First-principles data

According to r2SCAN, V3Be7Si2 [R3m] has a shear elastic modulus of 153 GPa and a Young's modulus of 351 GPa. According to r²SCAN+rVV10, spinel Si3N4 has a shear elastic modulus of 275 GPa and a Young's modulus of 643 GPa. When it is measured, the shear modulus is 148 GPa (γ, spinel, nanoindentation) and the Young's modulus is 583.8 GPa (cubic spinel (gamma), ceramic, Brillouin scattering). According to r2SCAN, Pt5SbSe3 [Pc] has a shear elastic modulus of 45 GPa and a Young's modulus of 122 GPa. According to r²SCAN+rVV10, Tl2GeS4 [P21/c] has a shear elastic modulus of 10 GPa and a Young's modulus of 26 GPa. According to r²SCAN+rVV10, BeSeO4 [P3121] has a shear elastic modulus of 42 GPa and a Young's modulus of 101 GPa. According to r²SCAN+rVV10, ZnSiAs2 [Pmc21] has a shear elastic modulus of 47 GPa and a Young's modulus of 117 GPa. At the r2SCAN level, Ti2MnCo3Sb3 [Imm2] shows a shear elastic modulus of 71 GPa and a Young's modulus of 181 GPa. At the r²SCAN+D4 level, Ag4Li2Te3 [P2/c] shows a shear elastic modulus of 14 GPa and a Young's modulus of 38 GPa. At the r2SCAN level, Be2Ti4C5 [P-3m1] shows a shear elastic modulus of 209 GPa and a Young's modulus of 490 GPa. At the r2SCAN level, Ga2Hf6O [Fm-3m] shows a shear elastic modulus of 57 GPa and a Young's modulus of 150 GPa. At the r2SCAN level, K5AlO4 [Pbca] shows a shear elastic modulus of 19 GPa and a Young's modulus of 48 GPa. According to r2SCAN, Heusler GaFeCo2 has a shear elastic modulus of 105 GPa and a Young's modulus of 269 GPa. According to r²SCAN+rVV10, Al2HgS2 [P-6m2] has a shear elastic modulus of 15 GPa and a Young's modulus of 38 GPa. At the r²SCAN+rVV10 level, Al2MgAg2Se5 [P21] shows a shear elastic modulus of 15 GPa and a Young's modulus of 41 GPa. According to r²SCAN+U, NiY2GeO6 [P21/c] has a shear elastic modulus of 91 GPa and a Young's modulus of 236 GPa. According to r²SCAN+rVV10, GeTe [R-3m] has a shear elastic modulus of 22 GPa and a Young's modulus of 52 GPa. As measured, GeTe (R3m) has a shear modulus of 23.4 GPa (ultrasonic pulse-echo time of flight) and a Young's modulus of 50.9 GPa (resonant ultrasound spectroscopy at room temperature).